Simulation summary

| crystal | space group | case | functional | remark | result | observed |
|---|---|---|---|---|---|---|
| Ta4Al2CN | P-3m1, No. 164 | S(N) center, 1/4 substitution | DFT-HSE06 | - | substitution energy 2.89 eV | - |
| Mo3B2 | P4/mbm, No. 127 | Mg(Mo) center (6-fold site), doped with 8.33% magnesium | SCAN+rVV10 | - | density of states within about 0.4 eV of the Fermi level 0.428 states/eV per atom | - |
| SrAs | P-6m2, No. 187 | neutral He(i) center, 32-atom supercell, As-rich conditions | SCAN+rVV10 | doubtful: it includes the strain energy of another functional's geometry | formation energy 0.36 eV | - |
| Sb2SSe2 | R-3m, No. 166 | isolated sheet, N = 2 layers | HSE06+D3 | - | computed band gap 0.72 eV | Sb2SSe2 (alloy, Pnma): band gap 1.25 eV (nanostructure, optical absorption) |
| BaSc2S3 | P-3m1 | (11-20) surface, 9.5 Å film | r2SCAN+SOC | - | density of states within about 0.2 eV of the Fermi level 0.501 states/eV per atom | - |
| Ba4PtO6 | R-3c, No. 167 | Fe(Pt) center, 1/4 substitution | DFT-PBEsol | - | computed gap between filled and empty levels 0.000 eV | - |
| SrCaAuAl | Amm2 | (010) surface, 6.5 Å film | DFT-HSE06 | doubtful: it includes the strain energy of another functional's geometry | surface energy 0.67 J/m2 | - |
| 1T-platinum(IV) selenide | P-3m1, No. 164 | - | LDA (VWN) | - | density of states within about 0.4 eV of the Fermi level 0.272 states/eV per atom | - |
| Ti2RuNiGe2 | Pmn21 | - | DFT (LDA) | - | density of states within about 0.4 eV of the Fermi level 0.695 states/eV per atom | - |
| ZrP2O6F2 | - | neutral V(F) center in a sheet, 33-atom host supercell | WC | doubtful | ionization potential 6.25 eV | - |
| PbCd3S4 | Pm, No. 6 | neutral V(Cd) center (site 1 of 3), 32-atom host supercell | DFT-PBEsol | doubtful: the moment doesn't fit the electron count, so bands are partly filled on this k-mesh | net spin moment of the cell 1.88 μB; largest spin moment on one atom 0.402 μB | - |
| IrCoCuSi | F-43m, No. 216 | neutral V(Co) center, 32-atom host supercell | DFT-r2SCAN | - | density of states within about 0.4 eV of the Fermi level 0.520 states/eV per atom; spin polarisation near the Fermi level -27.80 %; net spin moment of the cell 5.517 μB; largest spin moment on one atom 1.422 μB | - |